{"compound": "PNbS5", "space_group": "Pm, #6", "method": "GGA-PBE", "ρ_calc [g/cm³]": 2.338, "⟨d_NN⟩ [angstrom]": 2.139, "length of lattice vector a [angstrom]": 6.661, "lattice constant b [angstrom]": 3.511, "c lattice constant [angstrom]": 8.694, "β (conventional cell) [°]": 96.93}
{"compound": "zinc-blende AlAs", "space_group": "F-43m", "system": "+2.25% biaxial strain in the (001) plane, other dimensions held", "method": "GW (G0W0 from PBE)", "calculated E_g^dir [eV]": 2.245, "observed": "unstrained AlAs (cubic, F-43m): smallest direct gap 2.95 eV"}
{"compound": "rock salt strontium monoselenide", "method": "GGA-PBEsol", "static dielectric constant ε_0": 11.4, "observed": "static permittivity 8.5"}
{"compound": "W3MoIr2Cu2", "space_group": "Pm, #6", "method": "SevenNet-l3i5 (machine-learned potential)", "enthalpy of formation [eV atom⁻¹]": 0.03}